At the optB88-vdW level, cubic BaZrO3 (Pm-3m) shows a mean electron mass of 0.50 electron masses.
According to PBE, hexagonal ordered Ge$_{1.5}$Si$_{1.5}$N$_4$ (P$\bar{6}$) ((0001) plane strained biaxially by +3.6%, remaining dimensions unchanged) has a mean electron mass of 0.32 electron masses.
At the r²SCAN level, cubic SrTiO3 (Pm-3m) (-3% biaxial strain in the (111) plane) shows a volume of 11.4 Å³ per atom. As measured, unstrained SrTiO3 (Pm-3m) has a volume of 11.85 Å³/atom (diffraction).
According to MACE-MPA-0 (machine-learned potential), monoclinic AgCrO$_2$ (silver chromite) (C2/m) ((100) biaxial strain, ε = -1%) (remark: doubtful) has an energy relative to the unstrained cell of 2.177 meV/atom and a mean in-plane stress, positive in tension of -2.708 GPa.
At the PBEsol level, Mg2SnSiN4 (I-4) (+3% biaxial strain in the (001) plane) shows a lattice constant a of 4.852 Å, a lattice constant c of 8.402 Å, a density of 4.221 g/cm³, a mean distance to the nearest neighbour of 1.896 Å, a shortest distance from Mg to its first shell of neighbours of 2.092 Å and a longest distance from Mg to its first shell of neighbours of 2.151 Å.
According to HSE06, rhombohedral YAlO$_3$ (yttrium orthoaluminate) (R32) (pressurized to 4 GPa) has a computed smallest direct gap of 6.089 eV.
According to PBEsol, monoclinic Ca$_5$CdO$_6$ (Cm) (uniaxially strained by +1.5% along [100]) has a lattice constant a of 11.84 Å, a lattice constant b of 3.902 Å, a lattice constant c of 8.302 Å, a density of 3.542 g/cm³, a mean distance to the nearest neighbour of 2.263 Å and a shortest distance from Ca to its first shell of neighbours of 2.260 Å.
According to PBE+rVV10L, tetragonal Au$_4$MnO$_4$ (I$\bar{4}$2m) has a density of states within about 0.2 eV of the Fermi level of 0.410 states/eV per atom, a spin polarisation near the Fermi level of 59.88 % and a largest spin moment on one atom of 0.632 μB.
According to LDA, hexagonal Cd$_3$BiNAs$_2$ (P$\bar{6}$m2) (pressurized to 6 GPa) has a volume of 23.3 Å³ per atom.
At the RPBE level, monoclinic In$_5$AlP$_6$ (Cm) (uniaxially strained by +1.5% along [001]) shows a hole mass (harmonic mean over directions) of 0.191 m_e.
According to PBE+D3(BJ), monoclinic Na$_2$Au$_2$PbGe (Cm) has a computed band gap of 0.00 eV.
According to r²SCAN, cubic K$_2$O (dipotassium oxide) (Fm$\bar{3}$m) has a volume of 21.6 Å³ per atom. In the lab, it shows a volume of 22.22 Å³/atom (diffraction).
At the r²SCAN level, V4CN3 (Pm-3m) (-2.4% uniaxial strain along [001]) shows a volume of 8.6 Å³ per atom.
According to PET-OMat-S+D3(BJ) (machine-learned potential), monoclinic CaCdI$_4$ (C2/m) has a lowest optical phonon at the zone centre (negative if imaginary) of 36.50 cm⁻¹.
According to SevenNet-l3i5 (machine-learned potential), trigonal MoReP$_2$ (P$\bar{3}$m1) has a shear modulus (Hill average) of 64.75 GPa, a Young's modulus (Hill average) of 176.2 GPa, an elastic constant C11 of 235.8 GPa, an elastic constant C12 of 163.5 GPa, an elastic constant C13 of 258.8 GPa and an elastic constant C33 of 433.2 GPa.
At the PBE+D3(BJ) level, monoclinic Zr$_2$TiSnTe$_8$ (P2/m) (uniaxially strained by +2% along [100]) shows a computed band gap of 0.00 eV.
At the HSE06@PBE level, monoclinic In$_2$GaAlN$_4$ (Cm) (uniaxially strained by +1.5% along [100]) shows a computed band gap of 1.51 eV.
At the PBE level, rhombohedral BaMgF$_2$Cl$_2$ (R$\bar{3}$m) shows a volume of 23.0 Å³ per atom.
According to PBEsol, WReO6 (P4/mmm) (at 12 GPa) has a density of states within about 0.2 eV of the Fermi level of 0.156 states/eV per atom.
According to PBEsol, Al4P2AsSb (Pmm2) (-1% biaxial strain in the (010) plane) has a longest distance from Al to its first shell of neighbours of 2.613 Å and a strain normal to the (010) plane of 0.681 %.
At the vdW-DF-cx level, rhombohedral potassium niobium oxide shows a volume of 12.9 Å³ per atom. Measurements on KNbO3 (P4mm) find a volume of 12.98 Å³/atom (diffraction).
At the PET-MAD-S 1.6 (machine-learned potential) level, orthorhombic AlNbO$_4$ (aluminium niobate) (Imm2) ((001) biaxial strain, ε = +3%) shows an energy relative to the unstrained cell of 10.05 meV/atom and a mean in-plane stress, positive in tension of 3.213 GPa.
According to PBE+D3(BJ), orthorhombic BaZrTe$_6$ (Amm2) ((001) biaxial strain, ε = -3%) has a longest distance from Zr to its first shell of neighbours of 3.120 Å and a strain normal to the (001) plane of 1.354 %.
According to MS2, TaCo3 (R-3m) has a density of states within about 0.4 eV of the Fermi level of 0.745 states/eV per atom.
According to MACE-MPA-0 (machine-learned potential), hexagonal Co$_4$PtGe (P$\bar{6}$m2) has a bulk modulus of 209 GPa.
According to MACE-MPA-0 (machine-learned potential), Co2Ag (P4/mmm) has an elastic constant C11 of 162.7 GPa, an elastic constant C12 of -5.93 GPa, an elastic constant C13 of 95.98 GPa, an elastic constant C33 of 219.7 GPa and an elastic constant C44 of 60.87 GPa.
At the PBE level, orthorhombic ordered Ta$_{0.25}$Nb$_{0.75}$O$_2$ (Cmmm) shows a volume of 12.0 Å³ per atom.
According to PBE, Sn2TaGeO8 (Pmm2) (remark: doubtful: the average over energy may be far from the value at the Fermi level itself, and can even change the other way) has a density of states within about 0.4 eV of the Fermi level of 0.163 states/eV per atom.
According to PBE, tetragonal ordered InP$_{0.5}$Sb$_{0.5}$ (P$\bar{4}$m2) (P$\bar{4}$m2-ordered, unlike-pair fraction 50%) has an energy of formation of -0.13 eV per atom.
According to PBE, tetragonal Pt$_2$Cu$_3$Al$_5$ (P4/mmm) ((001) biaxial strain, ε = +1.5%) has a lattice constant a of 3.190 Å, a lattice constant c of 13.92 Å, a density of 8.390 g/cm³, a mean distance to the nearest neighbour of 2.635 Å, a shortest distance from Pt to its first shell of neighbours of 2.645 Å and a longest distance from Pt to its first shell of neighbours of 3.190 Å.
At the PBE level, β-silicon nitride (remark: doubtful: it includes the strain energy of another functional's geometry) shows an energy of formation of -1.09 eV per atom. When it is measured, the formation enthalpy is -828 kJ/mol (powder, 298.15 K, fluorine combustion calorimetry).
At the PET-OMAD-S (machine-learned potential) level, tetragonal TaP (tantalum phosphide) (I4$_1$md) (uniaxial strain ∥ [100]: -2.4%, transverse dimensions constant) shows a lowest optical phonon at the zone centre (negative if imaginary) of 137.4 cm⁻¹.